## 1T-HfS2 (P-3m1)
GW (G0W0@LDA) results
calculated smallest direct gap: 2.843 eV

## Ta2NbGe3 (P-3m1)
r²SCAN results
elastic constant C33: 211.1 GPa
elastic constant C44: 124.8 GPa
Poisson's ratio (Hill average): 0.298
longitudinal speed of sound in a polycrystal: 4.974 km/s
transverse speed of sound in a polycrystal: 2.670 km/s
elastic Debye temperature: 339.2 K

## ScYO3 (R-3), on the lattice of ScInO3
DFT-LDA results
calculated smallest direct gap: 4.634 eV

## VTe2, ultrathin sheet, on the lattice of CrTe2
GGA-PBEsol results
mean distance to the nearest neighbour: 2.694 Å
height between the outermost atoms: 3.383 Å
mean distance from the V site to its 6 nearest neighbours: 2.694 Å

## YGdO3 (P3m1), -2% uniaxial strain along [1-100]
GGA-PBEsol results
lattice constant a: 3.630 Å
lattice constant c: 5.836 Å
density: 7.216 g/cm³
mean distance to the nearest neighbour: 2.257 Å
shortest distance from Gd to its first shell of neighbours: 2.213 Å
longest distance from Gd to its first shell of neighbours: 2.595 Å

## BN (Fmm2), -1% uniaxial strain along [001]
rev-vdW-DF2 results
volume: 9 Å³/atom
observed: unstrained BN (F-43m): volume 5.91 Å³/atom (diffraction)

## NiPtAl3 (P3m1)
DFT-LDA results
density of states within about 0.2 eV of the Fermi level: 0.207 states/eV per atom

## CuPt-ordered GaAs0.5Sb0.5 (R3m)
GGA-PBE results
density of states at the Fermi level: 0.015 states/eV per atom

## SrFeCO2 (P4/mmm)
r²SCAN results
remark: doubtful: it includes the strain energy of another functional's geometry
formation energy: -1.0 eV/atom

## CaCdAsBr (P-6m2), on the lattice of CaCdAsCl
GGA-PBE results
remark: doubtful
elastic constant C44: 8.53 GPa
Poisson's ratio (Hill average): 0.420

## TiC (Fm-3m), on the lattice of VC
GGA-PBEsol results
remark: without LO-TO splitting
highest zone-center phonon: 660 cm-1

## In2AlSbAs2 (I-4m2), -2% biaxial strain in the (001) plane
GGA-PBE results
lowest optical phonon at the zone centre (negative if imaginary): 37.67 cm⁻¹

## GeSiS2Se2 (C2)
PET-OMat-S (machine-learned potential) results
remark: doubtful: it relaxed to a cell whose proportions differ from the given one's by over 8%
bulk modulus: 17 GPa

## Ti3CoPd2Ge3 (Amm2)
AM05 results
remark: doubtful: it includes the strain energy of another functional's geometry
formation energy: -0.7 eV/atom

## CuAlTi2O6 (R3), -2.25% biaxial strain in the (0001) plane
r²SCAN results
volume: 10 Å³/atom

## Mg2CdZn3O6 (P3m1)
GGA-PBEsol results
formation energy: -1.8 eV/atom

## CaCoSi2O6 (C2/c), no spin
PBEsol+U results
remark: doubtful: it includes the strain energy of another functional's geometry
energy relative to the ferromagnetic start: 1060 meV per Co atom

## PdNi (R-3m), +2% biaxial strain in the (0001) plane, other dimensions held
GGA-PBEsol results
density of states within about 0.2 eV of the Fermi level: 1.608 states/eV per atom
mean Fermi velocity: 2.861 10⁵ m/s
spin polarisation near the Fermi level: -78.05 %
largest spin moment on one atom: 0.870 μB
energy relative to the unstrained cell: 13.93 meV/atom
mean in-plane stress, positive in tension: 8.566 GPa

## PbZnSSe (P3m1), at 2 GPa
GGA-PBEsol results
calculated smallest direct gap: 0.900 eV

## ScBi2FeO6 (R3), -1% biaxial strain in the (0001) plane
PBE+U results
largest spin moment on one atom: 4.243 μB

## D03-ordered Fe3Al, at 10 GPa
r²SCAN results
mean Fermi velocity: 3.088 10⁵ m/s
largest spin moment on one atom: 2.498 μB
observed: Fe3Al (Fm-3m) at ambient pressure: ordered moment 1.46 μB (for Fe, Fe II site, average)

## rock-salt BaS (Fm-3m), at 1 GPa
GGA-PBE results
volume: 33 Å³/atom
observed: BaS (Fm-3m) at ambient pressure: volume 32.58 Å³/atom (diffraction)

## PbAl2SiO6 (P-3m1)
vdW-DF-cx results
calculated band gap: 0.0 eV

## ZrMoS4 (P-6m2)
PBE+D3(BJ) results
volume: 19 Å³/atom